{"formula": "fcc Ir", "sg": "Fm-3m", "xc": "TPSS", "V/N [Å^3/atom]": 14.3, "observed": "volume = 14.15 Å³/atom (diffraction)"}
{"formula": "CaZnW2O8", "sg": "P2", "xc": "PBEsol", "V/N [Å^3/atom]": 11.9}
{"formula": "simple cubic selenium", "case": "external pressure of 4.5 GPa", "xc": "SevenNet-0 (machine-learned potential)", "V/N [Å^3/atom]": 21.5, "observed": "Se (P21/c) at ambient pressure: volume = 30.13 Å³/atom (diffraction)"}
{"formula": "zinc-blende SiGe", "xc": "AM05", "V/N [Å^3/atom]": 21.6}
{"formula": "ScTaP2Cl2", "sg": "P2/m", "xc": "PBE+D3(BJ)", "V/N [Å^3/atom]": 20.2}
{"formula": "In5P4As", "sg": "Imm2", "xc": "GFN1-xTB (tight binding)", "V/N [Å^3/atom]": 26.9}
{"formula": "HgZnS2 (mercury zinc sulfide)", "sg": "P-6m2", "xc": "LDA", "V/N [Å^3/atom]": 21.6}
{"formula": "HfZrTi2O8", "sg": "Cm", "xc": "PBEsol", "V/N [Å^3/atom]": 13.2}